First-principles data

compound  symmetry  case  experiment  functional  remark  result
BiAg3Se3  #148  -  -  r2SCAN+rVV10  -  average Ag Bader charge 0.28 e; average Bi Bader charge 1.15 e; average Se Bader charge -0.67 e
CoCaF5  #8  -  -  r2SCAN+U  -  net magnetic moment μ 0.00 μB per atom
SnSe  #160  -  -  r2SCAN+rVV10  -  total DOS at the Fermi energy calculated with SOC 0.00 per eV per atom
Ag6ScY  #12  -  -  DFT (r2SCAN)  -  volume-normalized absorption cross section of a small nanosphere in water (400–700 nm) 25 μm²/μm³; volume-normalized absorption cross section of a small nanosphere in water (700–1350 nm) 6.3 μm²/μm³
ULa6S12  #148  -  -  r2SCAN+rVV10 shifted to the HSE06 gap  -  ordinary refractive index at 589 nm 2.72; RI at 589 nm (along c) 2.64
AgMg3La2  #25  -  -  DFT (r2SCAN)  -  elastic constant C11 48.5 GPa; elastic constant C12 22.5 GPa; elastic constant C13 22.2 GPa; elastic constant C22 82.3 GPa; elastic constant C23 27.9 GPa; elastic constant C33 82.6 GPa
Ru3Sc3GeAs2  #189  -  -  DFT (r2SCAN)  metallic, and in good metals electrons carry most of the heat  ratio of bulk modulus to shear modulus 1.87; longitudinal wave velocity 6.14 km s⁻¹; v_t 3.43 km s⁻¹; v_m 3.82 km s⁻¹; Debye characteristic temperature 450 K; minimum phonon thermal conductivity 1.1 W/m-K
CuPtRuNb  #47  Mössbauer signal from 99Ru nuclei  -  DFT (r2SCAN)  -  isomer shift (IS) at the Ru site relative to Ru metal -0.22 mm/s; quadrupole coupling eQV_zz at the Ru site -0.51 mm/s; EFG V_zz (Ru) -6.64 ×10²¹ V/m²; EFG asymmetry parameter η at the Ru site 0.75
AuPtMg4  #123  -  -  DFT (r2SCAN)  -  resistivity–mean free path product along the worst axis 13.3 ×10⁻¹⁶ Ω m²
Bi2In  #139  -  -  r2SCAN+rVV10  -  density of states at the Fermi level 0.42 per eV per atom
Cs2KAlSb2  Ibam  121Sb Mössbauer spectrum  -  r2SCAN+rVV10  -  Sb IS vs. InSb 0.90 mm/s; quadrupole coupling eQV_zz at the Sb site 7.98 mm/s; EFG V_zz (Sb) -18.2 ×10²¹ V/m²; EFG asymmetry parameter η at the Sb site 0.26
CoMnB2  #38  -  -  DFT (r2SCAN)  -  n(Mn 3d) per atom summed over filled states 5.7; occupied Mn 3d band center relative to the Fermi level -3.08 eV; n(Co 3d) per atom summed over filled states 7.8; occupied Co 3d band center relative to the Fermi level -2.79 eV; n(B 2p) per atom summed over filled states 2.7; occupied B 2p band center relative to the Fermi level -5.54 eV
Zn3CuRb4F12  #139  -  -  DFT (r2SCAN)  -  valence-band hole effective mass within the ab plane 4.3 m_e; effective hole mass along the crystallographic c axis 13 m_e
C11H10Cu2I2N2S  #2  -  -  r2SCAN+rVV10  -  distance to the convex hull 224 meV per atom; cohesive energy E_c 4.75 eV/atom; density 2.76 g/cm^3; SOC-corrected formation energy -0.035 eV/atom
CuNi4Y2Ge3  #115  -  -  DFT (r2SCAN)  -  interband ε_2 at 3 eV 8.1; interband ε_2 at 5 eV 7.3
Zr4O5N2  P1  -  -  DFT (r2SCAN)  -  calculated smallest direct gap 2.76 eV
rhombohedral AlF3  -  -  bulk modulus = 53.06 GPa (powder, 295 K, diamond-anvil X-ray diffraction)  DFT (r2SCAN)  -  bulk modulus 45 GPa
RbSiAsS4  #11  -  -  r2SCAN+rVV10  -  n(Rb 4p) per atom summed over filled states 6.0; Rb 4p-band center vs. VBM (occupied states) -10.09 eV; n(Si 3p) per atom summed over filled states 2.2; n(As 4s) per atom summed over filled states 1.8; As 4s-band center vs. VBM (occupied states) -9.91 eV; n(As 4p) per atom summed over filled states 2.6
LaMg2In3  P63/mmc  -  -  DFT (r2SCAN)  -  volume-normalized absorption cross section of a small nanosphere in water (400–700 nm) 14 μm²/μm³; volume-normalized absorption cross section of a small nanosphere in water (700–1350 nm) 3.7 μm²/μm³
Mn2AgK3Br9  #164  -  -  hybrid DFT (HSE06)  -  calculated E_gap 0.00 eV
MoCsO2F3  #74  -  -  r2SCAN shifted to the HSE06 gap  -  energy at which direct absorption first reaches 1 per micrometre 5.50 eV; calculated E_onset − E_g 0.35 eV; energy at which direct absorption first reaches 10 per micrometre 5.55 eV; direct absorption coefficient at 589 nm 0.00 per μm; theoretical maximum power conversion efficiency of a 0.5 μm thick solar cell from direct absorption 0.0 %
GaAcBaS4  #11  -  -  r2SCAN+rVV10  -  ΔH_f -1.99 eV/atom
CaCoSn3  I4mm  -  -  DFT (r2SCAN)  -  absolute value of eQV_zz/h at the cobalt nucleus 11.0 MHz; Co NQR frequency ν_NQR (highest line) 2.37 MHz
Cs2Pb(NO3)2Cl2  I41/amd  -  -  DFT (r2SCAN)  -  absolute value of eQV_zz/h at the chlorine nucleus 16.3 MHz; Cl NQR frequency ν_NQR (highest line) 8.29 MHz